Na2CoSnO4 (C2/m, No. 12) / r2SCAN / maximum local spin moment: 2.579 Bohr magnetons
WSiC2 (P3m1), neutral W vacancy (site 1 of 2), under -0.5% of biaxial strain in the (0001) plane (on the ordered crystal's own axes), 32-atom cell / PBE / average DOS within approximately ±0.4 eV of the Fermi level: 0.350 states/eV per atom
willemite-II N$_{4}$Si$_{3}$ (I$\bar{4}$3d, cubic), neutral Si vacancy ($\mathrm{V_{Si}}$), 28-atom supercell / PBEsol / mean outward relaxation of the nearest neighbours around the defect: 0.118 Å / max. displacement of host atoms: 0.158 Å
Cd$_{2}$PS$_{6}$Sb (Cm, monoclinic), two-dimensional crystal, 1L / PBE+D3(BJ) (remark: doubtful) / valence band maximum below the vacuum level: 6.16 eV
Ge$_{2}$N$_{4}$Si (Cc, monoclinic), neutral Ge antisite on the Si site ($\mathrm{Ge_{Si}}$), vs. pure elements, 28 atoms/cell / PBEsol / energy of formation: 2.32 eV
Al$_{2}$AsGaSb$_{2}$ (11$\bar{2}$0) (P3m1, trigonal), t$_{film}$ = 8.6 Å / HSE06@PBE / electron affinity (EA): 3.80 eV
Cd$_{4}$HgMgS$_{2}$Se$_{4}$ (Cm, monoclinic) / LAK / harmonic mean of the directional hole effective masses: 0.369 mₑ
ordered In$_{0.6}$Ga$_{0.2}$Al$_{0.2}$As (11$\bar{2}$0) (R3m, rhombohedral), t$_{film}$ = 8.4 Å / MACE-MPA-0 (machine-learned potential) / surface energy: 0.46 J/m^2
In2Ga3PAs4 (R3m) / PBEsol / formation energy: -0.25 eV/atom
Al$_{4}$Li$_{9}$ (P$\bar{1}$, triclinic), Ge incorporated on the Al sublattice ($\mathrm{Ge_{Al}}$) (site 1 of 2), 1/8 substitution / PBE / average DOS within approximately ±0.4 eV of the Fermi level: 0.242 states/eV per atom
CdPbS$_{2}$ (11$\bar{2}$0) (R$\bar{3}$m, rhombohedral), t$_{film}$ = 8.0 Å / PET-MAD-S 1.6 (machine-learned potential) / surface energy: 0.37 J/m^2
NbSi$_{6}$W$_{2}$ (C222, orthorhombic), neutral Si vacancy ($\mathrm{V_{Si}}$) (next to 3 Nb, 5 Si and 2 W), vs. pure elements, 36 atoms/cell / PET-OMAD-S (machine-learned potential) / energy of formation: 1.51 eV
Pt$_{3}$S$_{2}$Se$_{4}$ (Cm, monoclinic) / LDA / formation energy: -0.45 eV/atom
delafossite AgCrO$_{2}$, Zn incorporated on the Ag sublattice ($\mathrm{Zn_{Ag}}$), 1/7 substitution / PBE (remark: not the ground state) / total magnetic moment per cell: 20 Bohr magnetons / maximum local spin moment: 2.798 Bohr magnetons
orthorhombic P$_{2}$Si (Pbam, orthorhombic), two-dimensional crystal, 2-layer-thick film / PBE+D3(BJ) / valence band maximum below the vacuum level: 5.21 eV
In2ScSbSe3Te3 (Imm2) / PET-OMat-S (machine-learned potential) / formation energy: -0.47 eV/atom
orthorhombic PtSi (Pnma) / PBEsol / formation energy: -0.74 eV/atom; vs measured: formation enthalpy = -120 kJ/mol (298.15 K)
AlMgMo$_{4}$ (C2/m, monoclinic), neutral Al antisite on the Mg site ($\mathrm{Al_{Mg}}$), 36-atom supercell / PBEsol / average DOS within approximately ±0.4 eV of the Fermi level: 0.760 states/eV per atom
HfPtSi (Pnma, orthorhombic) / SevenNet-l3i5 (machine-learned potential) / formation energy: -1.11 eV/atom
Cu (Fm-3m) / PBEsol / V/N: 11.3 A^3/atom; vs measured: volume = 11.81 Å³/atom (diffraction)
hexagonal CoNiP (P-62m) / PET-OMat-S (machine-learned potential) / V/N: 10.8 A^3/atom
Pd2Si (P-62m), (10-10) surface, 5.6 Å film / r2SCAN / work function Φ: 4.72 eV; vs measured: Pd2Si (P-62m): work function = 5.1 eV
CdI2-type HfS$_{2}$, Sc incorporated on the Hf sublattice ($\mathrm{Sc_{Hf}}$), doped at 1 in 9, biaxially strained by +3% in the (0001) plane / r2SCAN+rVV10 (remark: doubtful) / total magnetic moment per cell: 0.034 Bohr magnetons / maximum local spin moment: 0.002 Bohr magnetons
D03 Fe$_{3}$Ga (110) (Fm$\bar{3}$m, cubic), t$_{film}$ = 4.0 Å / LDA / work function Φ: 4.67 eV